Crystal	Symmetry	Method	Result
ordered Cu2Te0.5Se2.5	Pmmn, #59	r2SCAN	magnetization M 0.00 μB per atom
YMgSn	I4/mmm, #139	r2SCAN	magnetization M 0.00 μB per atom
BaSrLaAlO5	Fmmm, #69	an estimate of Ce³⁺'s light (PBEsol ΔSCF and a learned potential's force constants, scaled to measurement)	estimated Eem (Ce³⁺, 5d→4f) 2.40 eV
TlBa4InTa2O12	R-3, #148	r2SCAN	enthalpy of formation -2.83 eV per atom